Calculated properties

triclinic Cl5CoFTe [P1] by r2SCAN+U → mean atomic volume 26 Å^3/atom
monoclinic GaNaS2 [C2/c] by vdW-DF3-opt2 → mean atomic volume 21 Å^3/atom
tetragonal CaCo2Ge2 [I4/mmm] by the RPA on formation and cohesion (on PBEsol's orbitals) → cohesive energy in the random-phase approximation 3.93 eV per atom
hexagonal Ba2Cl6Sr [P-62m] by HSE06 → computed E_g^dir 5.65 eV
Mn4SnTe2 [I4/mmm] by r2SCAN+rVV10 → E_f -0.3 eV per atom
LuTaN [P4/nmm], no spin by r2SCAN → calculated density 13.64 g/cc, energy of cohesion 7.03 eV per atom, electronic density of states at the Fermi level N(E_F) 0.37 per eV per atom
Cs2IBr [R-3m] by HSE06 → mean atomic volume 55 Å^3/atom
hexagonal BCaLiO3 [P63/m] by r2SCAN → mean atomic volume 11 Å^3/atom; vs measured: BCaLiO3 (Pbca): volume = 10.30 Å³/atom (diffraction)
orthorhombic B2IrOsY [F222] by PBE → magnetic moment 0.0 μB/atom
double perovskite Ba2LiO6Re by r2SCAN → mean atomic volume 13 Å^3/atom
Na2S [P42/mmc] by r2SCAN → computed E_g^dir 1.99 eV
elpasolite-type CrF6H8N2Na by r2SCAN → exchange splitting of the conduction band minimum 0.62 eV
monoclinic F15Fe4Mn [C2/c] by r2SCAN+U → max. AM spin splitting 0.15 eV, average altermagnetic (AM) splitting of opposite-spin bands 0.057 eV, energy by which the lowest altermagnetic ordering is favored over its best non-AM competitor 9.7 meV per magnetic atom
orthorhombic BaBr3Cs [Pnma] by r2SCAN → mean atomic volume 46 Å^3/atom
trigonal MgMnO6Te [P312] by r2SCAN+U → largest local moment 2.59 μB, spontaneous magnetization 0.00 T, min(E_non-FM) − E_FM -3 meV per magnetic atom
monoclinic Mn3O6Tl [Cm] by r2SCAN+U → E_f -1.7 eV per atom
hexagonal Na5O12Pu3 [P-6] by PET-OMat, harmonic, on a structure that the potential relaxed and DFT didn't → wavenumber of the lowest-lying q = 0 optical phonon computed with an ML potential (negative for an unstable mode) -65 cm⁻¹, highest zone-centre mode wavenumber from an ML force field neglecting LO/TO splitting 743 cm⁻¹, lowest vibrational wavenumber among modes that double the unit cell (machine-learned force field, negative when imaginary) -65 cm⁻¹, most negative phonon frequency (MLIP, 0 if no imaginary modes) -65 cm⁻¹, phonon ω_max (MLIP) 756 cm⁻¹
rhombohedral BiCa2H [R-3m] by r2SCAN → E_f -0.6 eV per atom
rhombohedral Ba3O8Ta2 [R-3m] by HSE06 → computed bandgap 6.1 eV
Rb2LiScF6 [P63mc] by HSE06 → computed bandgap 9.4 eV
LiYS2 [R-3m] by PBE → computed bandgap 2.0 eV
tetragonal AuBr6Cs2Cu [P4/mmm] by r2SCAN+rVV10 → calculated density 5.32 g/cc, decomposition energy (negative if stable) 14 meV per atom, energy of cohesion 2.91 eV per atom, electronic density of states at the Fermi level N(E_F) 0.07 per eV per atom
monoclinic Al4Cu2Te9Zn2 [C2] by r2SCAN+rVV10 → calculated density 5.17 g/cc, decomposition energy (negative if stable) 8 meV per atom
monoclinic LuNa2O4Tl [P2/m] by HSE06 → computed bandgap 2.5 eV